Calculations on a (100)-oriented surface of Co2Ge3O8 in C2/m, monoclinic (4.8 Å film) with r²SCAN+rVV10 (remark: doubtful: it includes the strain energy of another functional's geometry) yield a surface energy per unit area of 0.87 J/m2.
With r²SCAN, we obtain for the (100) surface of Ti2WCu4Al in P21/m (11.6 Å film) a density of states N(E) averaged over approximately EF ± 0.2 eV of 0.823 states/eV per atom.
With GGA-PBEsol, we obtain for HgSiO3 in R-3c, rhombohedral (remark: doubtful) an average ε∞ of 5.384 and a static refractive index n(0) averaged over directions of 2.320.
Calculations on zinc-site aluminum (site 2 of 2) in Cd2ZnTe3 in P1, triclinic (1 in 4) with r²SCAN yield an energy of substitution of 1.11 eV.
Calculations on Cd4HgS4Se in R3m with r²SCAN+D3(BJ) yield a hole eff. mass (directional harmonic avg.) of 0.287 m_e.
Measurements on InS (Pnnm) find a band gap of 2.11 eV (orthorhombic, single crystal, 10 K, optical absorption). Calculations on indium monosulfide in Pnnm, orthorhombic with HSE yield a computed maximum gap around the Fermi energy of 2.532 eV and a computed E_gap (HOMO-LUMO) of 2.532 eV.
With HSE, we obtain for Pb substituting for Al (site 3 of 7) in Al7As2Sb5 in R3m (1 in 21) a computed E_gap (HOMO-LUMO) of 0.000 eV.
With SOGGA11, we obtain for copper-site bismuth in CuMnBr6 in C2/m, monoclinic (1 in 4) (remark: doubtful: the cells may differ in a second way, such as a distortion that only some of them made, so their differences needn't come from the stated change) a density of states N(E) averaged over approximately EF ± 0.4 eV of 0.578 states/eV per atom and a near-EF spin polarization of 14.98 %.
With r²SCAN+rVV10, we obtain for tellurium-site iodine in Be2SeTe in I-42d, tetragonal (1 in 16) (remark: doubtful: it includes the strain energy of another functional's geometry) an energy of substitution of 1.74 eV.
With GGA-PBEsol, we obtain for the (11-20) surface of Hf2N2Se in P63/mmc (3.6 Å film) a valence band maximum below the vacuum level of 5.57 eV.
Calculations on α′-Ag3In in Pm-3m, cubic with r²SCAN+D3(BJ)-ATM (remark: doubtful) yield a density of states N(E) averaged over approximately EF ± 0.4 eV of 0.305 states/eV per atom.
Calculations on Ni substituting for Co (site 1 of 2) in MgCo3O6 in C2/m (1 in 9) with GGA-PBEsol yield a density of states N(E) averaged over approximately EF ± 0.4 eV of 0.706 states/eV per atom, a near-EF spin polarization of -28.43 %, a net μ_spin per cell of 1.933 μ_B and a largest local spin magnetic moment μ_spin of 0.252 μ_B.